Calculated properties

| compound | space group | system | method | remark | E_vac − E_VBM [eV] | expt. |
|---|---|---|---|---|---|---|
| fluorite-type barium chloride | - | (111) surface plane, 8.4 Å thick | GGA-PBEsol | - | 7.09 | - |
| w-boron nitride | P63mc, No. 186 | (11-20) surface plane, 6.4 Å thick | GGA-PBEsol | - | 6.53 | - |
| LiI (lithium iodide) | - | (110)-oriented slab, around 10 angstroms thick, outermost lithium swapped out for copper | GGA-PBEsol | - | 5.73 | - |
| AlGaSb2 | R3m, No. 160 | (11-20) surface plane, 8.6 Å thick | HSE06@PBE | - | 4.94 | - |
| AlGaAs2 | P3m1, No. 156 | (11-20) surface plane, 10.0 Å thick | GGA-PBEsol | - | 5.30 | - |
| SnGeSb4Te8 | P2/m, No. 10 | 2D form, layer count 1 | r²SCAN | - | 4.82 | - |
| Ge2BiSbTe5 | Cm, No. 8 | (010) surface plane, 12.3 Å thick | HSE | doubtful: the step to a band edge, which was taken from another method's bands, may not hold here | 5.05 | - |
| alpha-cristobalite silica | P41212, No. 92 | (100) surface plane, 12.7 Å thick | revTPSS | - | 7.28 | SiO2 (amorphous): ionisation energy 9.4 eV |
| Bi2Se3 (bismuth selenide) | Pnma, No. 62 | (100) surface plane, 5.8 Å thick | GGA-PBE | - | 5.52 | - |
| Al3P2As | - | (100)-oriented slab, film thickness ~8 Å, {110}-oriented with respect to the parent cubic axes | optB86b-vdW | - | 5.78 | - |
| SrZrO3 (strontium zirconate) | Pnma, No. 62 | (001) surface plane, 11.5 Å thick | GGA-PBEsol | - | 5.83 | - |
| AlGaInN3 | P21, No. 4 | (001) surface plane, 14.6 Å thick | HSE06@PBE | - | 6.92 | - |
| sphalerite (zinc sulfide) | - | (110) surface plane, 7.6 Å thick | GGA-PBE | - | 6.03 | ionisation energy 7.5 eV ((110) face, photoemission) |
| wurtzite AlP | P63mc | (10-10) surface, 10.0 Å film | GGA-PBEsol | - | 5.71 | - |
| Ag2LiBr3 | Cmmm, No. 65 | (010) surface plane, 8.4 Å thick | GGA-PBEsol | - | 4.96 | - |
| GaAl3S6 | Cm | (010) surface, 5.4 Å film | vdW-DF | - | 5.85 | - |